Calculated properties

According to r2SCAN meta-GGA, LuCsS$_2$ (R-3m, rhombohedral) has a volume of 27.9 Å³ per atom.

At the r2SCAN meta-GGA level, zinc blende AlP (F-43m, cubic) shows a volume of 20.5 Å³ per atom.

At the r2SCAN meta-GGA level, TiZrSr$_2$O$_6$ (I4/m, tetragonal) shows a volume of 12.9 Å³ per atom.

At the MEAM (force field) level, Cu (Fm-3m) shows a volume of 11.8 Å³ per atom. Experimentally, it has a volume of 11.60 Å³/atom (diffraction).

At the r2SCAN meta-GGA level, Si$_6$C$_5$Sn (Pmm2, orthorhombic) shows a volume of 12.1 Å³ per atom.

According to DFT (PBEsol), matlockite (PbFCl) (P4/nmm, tetragonal) has a volume of 19.8 Å³ per atom. Experimentally, it has a volume of 20.32 Å³/atom (diffraction).

According to r2SCAN meta-GGA, KNaHCl (I-4m2, tetragonal) has a volume of 23.8 Å³ per atom.

According to DFT (PBE), WMoPb$_2$O$_8$ (I-4, tetragonal) has a volume of 15.7 Å³ per atom.

At the r2SCAN+rVV10 level, Cd$_2$CaSb$_2$ (C2/m, monoclinic) shows a volume of 28.4 Å³ per atom. In experiments on Cd2CaSb2 (P-3m1), the volume is 28.44 Å³/atom (diffraction).

According to DFT (PBE), CdSnSeTe (R3m, rhombohedral) has a volume of 28.2 Å³ per atom.

At the DFT (PBE) level, breithauptite (NiSb) (P63/mmc) shows a volume of 17.6 Å³ per atom. Measurements on it find a volume of 17.28 Å³/atom (diffraction).

According to PET-OMat-S (machine-learned potential), NaBa3N (P63/mmc) has a volume of 43.7 Å³ per atom.